Simulation summary

SrRu2O6 (space group P-31m, trigonal), (0001) plane strained biaxially by -3%
functional: DFT (LDA)
remark: without LO-TO splitting
maximum zone-center phonon frequency (no LO-TO splitting): 654 cm-1
experiment: unstrained SrRu2O6 (layered hexagonal, Ru honeycomb, P-31m): highest zone-centre phonon = 632.5 cm⁻¹ (powder, 300 K, polarized Raman)

LuBrI2 (space group P21/m)
functional: r2SCAN+D3(BJ)
lattice parameter a: 8.201 Å
unit cell dimension b: 3.915 Å
c lattice constant: 9.816 Å
ρ: 5.736 g/cm³
average nearest-neighbor distance ⟨dNN⟩: 2.935 Å
angle between the a and c axes of the conventional cell: 110.9 °

AgPN2 (space group I-42d, tetragonal)
functional: DFT-PBEsol
elastic-constant Debye temperature TD: 546.5 K

Zn2Ge2P2SbAs (space group P1), +1.6% biaxial strain in the (001) plane
functional: DFT-HSE06
first-shell Zn bond distance (max.): 2.638 Å
out-of-plane strain normal to (001): -1.484 %

BaSrHfS4 (space group P2_1/m, monoclinic)
functional: DFT-PBEsol
E_form: -1.88 eV/atom

N (space group C2221), at 2 GPa
functional: MACE-MPA-0+D3(BJ) (machine-learned potential)
cell volume per atom: 18.5 Å3/atom

WZn (space group P2_1/m, monoclinic)
functional: r2SCAN+rVV10
remark: doubtful
mean magnitude of the group velocity on the Fermi surface: 5.175 10⁵ m/s

Mg2Cd3SSe4 (space group R3m, rhombohedral), (0001) plane strained biaxially by +0.75%
functional: DFT-PBEsol
remark: doubtful
ε(0): 9.3

LiBa2NbO6 (space group Fm-3m, cubic)
functional: MACE-MPA-0 (machine-learned potential)
lowest Γ-point phonon frequency excluding acoustic modes (imaginary reported as negative): -46.36 cm-1

AuCd2Ga (space group R3m, rhombohedral), keeping the AuIn2Ga lattice
functional: DFT-r2SCAN
basal-plane ρλ: 11.43 10⁻¹⁶ Ω m²
product of resistivity and electron mean free path along the c direction: 10.57 10⁻¹⁶ Ω m²

Hg2Zn2S3Se (space group P3m1, trigonal)
functional: DFT-HSE06
calculated Eg: 0.78 eV

Ga5P3Sb2 (space group R3m, rhombohedral)
functional: PBEsol0
calculated direct band gap: 0.931 eV

YZn2SbO6 (space group R3, rhombohedral)
functional: SG4
remark: doubtful
mh* (harmonic average over directions): 3.799 m_0

Nb2PtSi2 (space group Immm, orthorhombic)
functional: DFT-PBEsol
density of states within about 0.2 eV of the Fermi energy: 0.354 states/eV per atom
G_Hill: 115.7 GPa
VRH Young's modulus: 295.5 GPa
direction-averaged Drude plasma frequency: 3.546 eV
orientation-averaged ρλ product: 18.73 10⁻¹⁶ Ω m²
polycrystalline Poisson's ratio ν (Hill average): 0.277

BaLaGa4 (space group P6/mmm, hexagonal)
functional: DFT-PBEsol
density of states within about 0.2 eV of the Fermi energy: 0.620 states/eV per atom
G_Hill: 40.03 GPa
VRH Young's modulus: 96.54 GPa
second-order elastic constant C11: 126.1 GPa
second-order elastic constant C12: 29.39 GPa
second-order elastic constant C13: 26.32 GPa

IrO2 (space group P4_2/mnm, tetragonal), +1.12% [100]/[001] shear strain
functional: DFT-HSE06
calculated Eg: 0.00 eV
experiment: unstrained IrO2 (rutile, P42/mnm): band gap = 0 eV (metallic, no gap)